DFT results

We ran PBE+D3(BJ) on hafnium disulphide (HfS2) (P-3m1) (fixed HfSe2 cell) and found that its elastic modulus C33 is 9.14 GPa, its elastic modulus C44 is 5.22 GPa and its polycrystalline Poisson's ratio ν (Hill average) is 0.123.

When TaNbP2 (P-6m2) is calculated with PET-OMAD-S (machine-learned potential) (remark: without LO-TO splitting), the ω_max(Γ) is 394 cm^-1.

When MgSiO3 (R3c) is calculated with MACE-MPA-0 (machine-learned potential) (remark: without LO-TO splitting), the ω_max(Γ) is 823 cm^-1. In the lab, MgSiO3 (R-3) shows a highest zone-centre phonon of 802 cm⁻¹ (powder, 293 K, Raman spectroscopy).

We ran rVV10 on molysite (iron(III) chloride) (R-3) and found that its atomic volume is 23 A^3/atom. Experimentally, FeCl3 (R-3) has a volume of 23.04 Å³/atom (diffraction).

When PtPd (R-3m) is calculated with PBE, the resistivity–mean free path product in the basal plane is 4.183 10⁻¹⁶ Ω m² and the ρ_0λ along c is 4.670 10⁻¹⁶ Ω m².

When CuAuZn2Ge2 (R3m) (uniaxial strain ∥ [0001]: -3%) is calculated with PET-OMat-S (machine-learned potential), the atomic volume is 18 A^3/atom.

When V3PdCd8 (P4/mmm) is calculated with PBE (remark: not the ground state), the magnetization M is 0.7 μB/atom.

We ran PBEsol on Mg2SnSiAs4 (I-4) and found that its calculated band-gap energy is 1.0 eV.

We ran PBEsol on MgZnSi2O6 (Cm) (uniaxial strain ∥ [010]: +1%) and found that its cell parameter a is 12.67 Å, its b-axis lattice constant is 2.927 Å, its cell parameter along the c axis is 5.604 Å, its crystal density is 3.927 g/cm^3, its mean nearest-neighbour (NN) spacing is 1.708 Å and its min. Si–1NN distance is 1.603 Å.

We ran r²SCAN on Al2PSb (P3m1) (-1.5% uniaxial strain along [11-20], other dimensions held) and found that its electron effective mass m* is 0.19 m₀.

We ran r2SCAN+rVV10 on Na2CoSnO4 (C2/m) (+2% biaxial strain in the (001) plane, other dimensions held) (remark: doubtful) and found that its harmonic mean of the directional hole effective masses is 7.412 m₀.

We ran PBE on GeSi3 (Pm) (-4.5% biaxial strain in the (001) plane) (remark: doubtful) and found that its E(ε) − E(0) is 57.47 meV/atom.

We ran PBEsol on K2AgBi (Cmcm) (uniaxial strain ∥ [100]: -1.5%) and found that its harmonic mean of the directional hole effective masses is 1.261 m₀.

When TaNbO5 (Cm) is calculated with PBE, the ΔH_f is -2.8 eV atom⁻¹.

We ran PBE+D3(BJ) on gallium(II) selenide (GaSe) (P63/mmc) (input structure: wurtzite (B4)) and found that its atomic volume is 25 A^3/atom. When GaSe (P-6m2) is measured, the volume is 24.14 Å³/atom (diffraction).

We ran WC on LaBiAl2O6 (R32) (sheared by +3.38% between the [1-100] and [0001] axes) (remark: doubtful: the cells may differ in a second way, such as a distortion that only some of them made, so their differences needn't come from the stated change) and found that its electron effective mass m* is 0.32 m₀.